DFT results

PbF₂ (lead(II) fluoride) (space group Fm-3m), under +4.5% shear between [110] and [001] by r²SCAN -> calculated smallest valence-to-conduction band gap at the same k-point 5.062 eV [measured: unstrained PbF2 (Fm-3m): band gap 5.84 eV (298 K, reflectance)]
WO₃ (tungsten(VI) oxide) (space group Pm-3m) by HSE06 -> calculated smallest valence-to-conduction band gap at the same k-point 2.756 eV [measured: WO3 (P21/c): smallest direct gap 3.5 eV (direct optical gap, photoelectrochemical)]
Ga₂AlP₃ (space group Imm2) by HSE06@PBE -> calculated smallest valence-to-conduction band gap at the same k-point 2.808 eV
GeSi₂N₄ (space group Pm) by r²SCAN -> calculated smallest valence-to-conduction band gap at the same k-point 4.336 eV
CHf₃O₈ (space group R3m) by HSEsol -> calculated smallest valence-to-conduction band gap at the same k-point 5.092 eV
GaAl3Se6 (space group Cm) by HSE06@PBE -> calculated smallest valence-to-conduction band gap at the same k-point 1.732 eV
Ge3Si3N8 (space group R3) by LDA -> calculated smallest valence-to-conduction band gap at the same k-point 3.333 eV
2H-zinc sulphide, [1-100] axis strained uniaxially by -1.5% by PBE -> calculated smallest valence-to-conduction band gap at the same k-point 2.041 eV [measured: unstrained ZnS (2H, P63mc): band gap 3.91 eV (2 K, gap at Gamma)]